Computed values

B4 OZn, (101̄0) biaxial strain, ε = +1.2% by rigid-ion Morse (force field) (remark: without LO-TO splitting) => maximum zone-center phonon frequency (no LO-TO splitting) 650 1/cm; vs experiment: unstrained OZn (P63mc): highest zone-centre phonon = 551.7 cm⁻¹ (single crystal, 10 K, inelastic neutron scattering)